Simulation summary

Formula & Space group & Case & experimental value & Functional & Computed smallest direct gap [eV] \\
\hline
tetragonal Ca$_2$TiZrO$_6$ & P4/mmm, tetragonal & - & - & HSE06 hybrid DFT & 4.047 \\
K2NaGaAs2 & Ibam & - & - & DFT (PBE) & 0.799 \\
tetragonal Na$_3$AuBr$_4$ & I4/mmm, tetragonal & - & - & DFT (PBE) & 1.974 \\
trigonal Ga$_2$AlN$_3$ & P3m1, trigonal & shear strain of +4.5% between the [1$\bar{1}$00] and [0001] directions & Ga2AlN3 (alloy, P63mc): band gap = 4.09 eV (film, photoluminescence peak) & DFT-LDA & 2.183 \\
NaGeNO & Pca21 & - & - & r2SCAN meta-GGA & 3.504 \\
β-silicon nitride & - & (0001) biaxial strain, ε = +1% & unstrained Si3N4 (cubic spinel, Fd-3m): band gap = 4.8 eV (powder, soft X-ray absorption and emission spectroscopy) & HSE06@PBE & 6.103 \\
monoclinic TaNbO$_5$ & Pm, monoclinic & [100] axis strained uniaxially by -1.5% & - & GW (G0W0@PBE) & 3.573 \\
tetragonal ZrGeO$_4$ (zirconium germanate) & P$\bar{4}$m2, tetragonal & - & - & GW (G0W0@PBEsol) & 2.300 \\
orthorhombic BiPO$_4$ (bismuth(III) phosphate) & Cmcm, orthorhombic & (010) biaxial strain, ε = +2.25% & - & DFT (PBEsol) & 3.992 \\
hexagonal tungsten(VI) oxide & P6/mmm, hexagonal & uniaxial [11$\bar{2}$0] strain of +1%, laterally clamped & unstrained WO3 (P21/c): smallest direct gap = 3.5 eV (direct optical gap, photoelectrochemical) & DFT (PBE) & 1.314 \\
rhombohedral Cs$_2$CdS$_2$O$_6$ & R$\bar{3}$m, rhombohedral & pressure: 1.5 GPa & - & HSE06@PBE & 5.271 \\
rhombohedral PbCdSeTe & R3m, rhombohedral & - & - & HSE06 hybrid DFT & 1.249 \\
Ti2Ni2AlP & R3m & - & - & DFT (PBEsol) & 0.371 \\
hexagonal GaN (gallium(III) nitride) & P6$_3$/mmc, hexagonal & - & GaN (wurtzite, P63mc): band gap = 3.42 eV & HSE06 hybrid DFT & 3.023 \\
rutile stannic oxide & - & [001] axis strained uniaxially by -2% & unstrained SnO2 (rutile, P42/mnm): band gap = 3.7 eV & HSE06@PBE & 2.864 \\
anatase titania & - & (001) biaxial strain, ε = +1.2% & unstrained TiO2 (anatase, I41/amd): smallest direct gap = 3.5 eV & DFT (PBE) & 2.334 \\
orthorhombic HfGeO$_4$ (hafnium germanate) & Cmmm, orthorhombic & - & - & GW (G0W0@PBE) & 3.275 \\
cryolite-type Na$_3$LuF$_6$ & - & - & - & DFT (PBE) & 5.796 \\
MgNb2O6 & P-421m & - & MgNb2O6 (Pbcn): optical gap = 4.2 eV (single crystal, 15 K, optical absorption edge) & HSE06@PBE & 4.559 \\
ordered In₀.₂₅Ga₀.₂₅Al₀.₅P & Pm & +4.5% [001]/[100] shear strain & - & DFT-LDA & 1.282 \\
ilmenite-type LiNbO3 & R-3 & - & LiNbO3 (R3c): smallest direct gap = 4.3 eV (single crystal, 298 K, direct transition) & DFT (PBE) & 3.736 \\
GeSiO4 & P63 & at 6 GPa & - & PBE0@PBE & 7.226 \\
monoclinic ScAl$_5$N$_6$ & C2/m, monoclinic & [010] axis strained uniaxially by -2% & - & DFT (PBEsol) & 3.308 \\
tetragonal PbTiO$_2$Te & P4mm, tetragonal & - & - & HSE06 hybrid DFT & 1.178 \\